clinoenstatite-type magnesium metagermanate, at 6 GPa by rev-vdW-DF2 => mean electron mass 0.36 m_e
In2ScAlO6 (space group Cm), -1% uniaxial strain along [100] by PET-OMat-S+D3(BJ) (machine-learned potential) => volume 11.9 Å³/atom
LuRh3C (space group Pm-3m) by DFT (PBEsol) (remark: without LO-TO splitting) => top optical phonon 397 cm-1
In₄GaBi₅ (space group I4̄m2, tetragonal) by PET-OMAD-S (machine-learned potential) (remark: without LO-TO splitting) => top optical phonon 164 cm-1
NaH (space group Fm-3m), +2.4% uniaxial strain along [001], other dimensions held by DFT (PBEsol) => static permittivity 10.0
SnCSi₆ (space group P4̄2m, tetragonal), +0.75% uniaxial strain along [001] by rSCAN => energy relative to the unstrained cell 0.329 meV/atom, uniaxial stress, positive in tension 0.865 GPa
rhombohedral alite (tricalcium silicate) by PBE+D3(BJ) (remark: doubtful: it includes the strain energy of another functional's geometry) => energy of formation -3.05 eV/atom; vs expt.: formation enthalpy -2929 kJ/mol (hatrurite, 298 K)
rutile-type zirconia by DFT (PBEsol) => volume 12.7 Å³/atom; vs expt.: ZrO2 (P21/c): volume 11.74 Å³/atom (diffraction)
MnFePtNi (space group Pmm2), +3% biaxial strain in the (010) plane by DFT (PBE) (remark: doubtful) => lattice constant a 2.807 Å, lattice constant b 3.455 Å, lattice constant c 5.558 Å, density 11.23 g/cm³, mean distance to the nearest neighbour 2.599 Å, shortest distance from Ni to its first shell of neighbours 2.567 Å
HfSTe, nanosheet, +0.5% biaxial strain in its plane by DFT-LDA (remark: doubtful) => density of states within about 0.2 eV of the Fermi level 0.257 states/eV per atom
MgH₂ (magnesium hydride) (space group Pa3̄, cubic) by DFT (PBEsol) => volume 9.1 Å³/atom; vs expt.: MgH2 (P42/mnm): volume 10.27 Å³/atom (diffraction)
Eu₂PdIn₈ (space group P4/mmm, tetragonal) by PBE+U => volume 26.1 Å³/atom
CoFeNi₂ (space group Pmmm, orthorhombic) by DFT (PBEsol) (remark: not the ground state) => density 9.246 g/cm³, mean distance to the nearest neighbour 2.437 Å, lattice constant a 2.443 Å, lattice constant b 3.488 Å, lattice constant c 4.894 Å, mean distance from the Co site to its 12 nearest neighbours 2.449 Å
SiGe (space group R3̄m, rhombohedral), -1.5% biaxial strain in the (11-20) plane, other dimensions held by DFT (PBEsol) => energy relative to the unstrained cell 6.500 meV/atom, mean in-plane stress, positive in tension -3.252 GPa
ScCrB₂O₆ (space group R3̄, rhombohedral) by PBE+U => largest spin moment on one atom 2.960 μB
ZrW₃Si₄ (space group Pmm2, orthorhombic), +4.5% shear strain between [001] and [010] by DFT (PBEsol) => density of states within about 0.2 eV of the Fermi level 0.426 states/eV per atom, energy relative to the unstrained cell 13.57 meV/atom, shear stress 6.379 GPa
Zn₆STe₅ (space group Cm, monoclinic), -1% biaxial strain in the (010) plane by PET-MAD-S 1.6+D3(BJ) (machine-learned potential) => energy relative to the unstrained cell 1.539 meV/atom, mean in-plane stress, positive in tension -0.978 GPa
Bi₂Sb₂Se₃Te₃ (space group Pm, monoclinic) by PET-MAD-S 1.6+D3(BJ) (machine-learned potential) => volume 30.9 Å³/atom
TiWO₅ (space group Amm2, orthorhombic) by r2SCAN meta-GGA => density of states within about 0.2 eV of the Fermi level 0.051 states/eV per atom
RuNiSi₂ (space group P2₁, monoclinic), -2% uniaxial strain along [010] by DFT (PBEsol) => energy relative to the unstrained cell 3.748 meV/atom, uniaxial stress, positive in tension -5.070 GPa
CoPtCu (space group P3m1, trigonal) by DFT (PBE) (remark: doubtful: it includes the strain energy of another functional's geometry) => energy of formation 0.05 eV/atom
VReS₃Te (space group P3m1, trigonal) by vdW-DF-C09 => density of states within about 0.2 eV of the Fermi level 0.721 states/eV per atom, spin polarisation near the Fermi level -27.25 %, largest spin moment on one atom 0.637 μB
Si₃C₂Ge (space group P3m1, trigonal) by rev-vdW-DF2 => volume 14.0 Å³/atom
FeCoB (space group Cm, monoclinic), +0.8% uniaxial strain along [010] by DFT (PBEsol) => longest distance from B to its first shell of neighbours 2.142 Å, mean transverse strain -0.233 %
AuCuInBi (space group P3m1, trigonal) by PET-OMat-S (machine-learned potential) => elastic constant C44 24.78 GPa, Poisson's ratio (Hill average) 0.381, longitudinal speed of sound in a polycrystal 2.957 km/s, transverse speed of sound in a polycrystal 1.298 km/s, elastic Debye temperature 154.3 K
CsCl-type MgPd (space group Pm3̄m, cubic), +3% uniaxial strain along [001] by AM05 => density of states within about 0.2 eV of the Fermi level 0.390 states/eV per atom, mean Fermi velocity 6.562 10⁵ m/s, uniaxial stress, positive in tension -0.336 GPa
Zn₄S₃Se (space group P3m1, trigonal) by PBEsol+D3(BJ)+SOC => computed smallest direct gap 1.433 eV
CdZnTe2 (space group R3m), -1.5% biaxial strain in the (0001) plane by AM05 => energy relative to the unstrained cell 4.629 meV/atom, mean in-plane stress, positive in tension -1.266 GPa
B2 thallium bromide by DFT (PBEsol) => Poisson's ratio (Hill average) 0.321, longitudinal speed of sound in a polycrystal 2.315 km/s, transverse speed of sound in a polycrystal 1.189 km/s, elastic Debye temperature 127.8 K; vs expt.: Poisson's ratio 0.323 (CsCl type, single crystal, 298 K, Hill average of single-crystal constants, ultrasonic pulse), longitudinal speed of sound 2.142 km/s (CsCl type, single crystal, 298 K, Hill average of single-crystal constants, ultrasonic pulse), transverse speed of sound 1.096 km/s (CsCl type, single crystal, 298 K, Hill average of single-crystal constants, ultrasonic pulse), Debye temperature 116 K (cubic, single crystal)
ScGaAl₂O₆ (space group R3, rhombohedral), +0.5% uniaxial strain along [0001] by DFT (PBE) => computed smallest direct gap 4.716 eV
HfGeSi₂O₈ (space group I4̄m2, tetragonal) by PW91 => mean electron mass 0.38 m_e
Bi₂ScIn₃Sb₂Te₁₂, nanosheet by DFT (PBE) (remark: doubtful) => ionization energy 5.18 eV